Calculations on Cl2K5N [R-3m, rhombohedral] with LAK (remark: doubtful: it includes the strain energy of another functional's geometry) yield an E_f of -0.9 eV per atom. Calculations on Ca2MoSeO8 [I-4] with LDA yield an E_f of -2.4 eV per atom. Calculations on CTi3 [Immm, orthorhombic] with MACE-MPA-0 (machine-learned potential) yield an E_f of -0.5 eV per atom. With r²SCAN, we obtain for HfZr5Rh4Cu2 [I4mm] an E_f of -0.6 eV per atom. With PBEsol, we obtain for ILaNa2O6 [R-3, rhombohedral] an E_f of -1.7 eV per atom. Calculations on BiSeTe [C2/m, monoclinic] with r²SCAN yield an E_f of -0.3 eV per atom. With PET-MAD-S 1.6 (machine-learned potential), we obtain for AlAsHNa [P6_3mc, hexagonal] an E_f of -0.5 eV per atom. Calculations on AgBr4Cl4Cu3 [C2/m, monoclinic] with OFR2 (remark: doubtful: it includes the strain energy of another functional's geometry) yield an E_f of -0.5 eV per atom. Experiment gives PdSn2 (I41/acd) a formation enthalpy of -0.518 eV per atom (at 300 K, by direct drop calorimetry). Calculations on PdSn2 [Fm-3m, cubic] with LDA yield an E_f of -0.4 eV per atom. Calculations on Br4Cs2I2MgZn [I4/mmm, tetragonal] with HSE06 (remark: doubtful: it includes the strain energy of another functional's geometry) yield an E_f of -1.5 eV per atom. With HSE06, we obtain for ZrVSn [I4/mmm] an E_f of -0.4 eV per atom. Calculations on Ba5CaO2Si2 [Imm2, orthorhombic] with LDA (remark: doubtful: it includes the strain energy of another functional's geometry) yield an E_f of -1.4 eV per atom. With PET-OMat-S (machine-learned potential), we obtain for CNPt2Zr4 [P-3m1, trigonal] an E_f of -1.1 eV per atom. With r²SCAN, we obtain for CsRbAu2 [P4/mmm] an E_f of -0.3 eV per atom. With optB88-vdW, we obtain for As5P3Ta4 [P1, triclinic] (remark: doubtful: it includes the strain energy of another functional's geometry) an E_f of -0.5 eV per atom. Calculations on Ga2Al4N3As3 [P3m1] with PET-MAD-S 1.6 (machine-learned potential) yield an E_f of -0.5 eV per atom.